Calculated properties

With PET-MAD-S 1.6 (machine-learned potential), we obtain for Sc6Ge2N (space group Fm-3m) an enthalpy of formation of -0.89 eV per atom.

Calculations on bromine substituting for selenium (Br(Se)) (site 2 of 3) in Na2GeSe3 (space group P21/c) (1 of 24 replaced) with r2SCAN meta-GGA (remark: doubtful) yield a calculated largest energy gap near the Fermi level of 1.013 eV. Experimentally, undoped Na2GeSe3 (P21/c) has a band gap of 2.6 eV (absorption edge in optical transmission).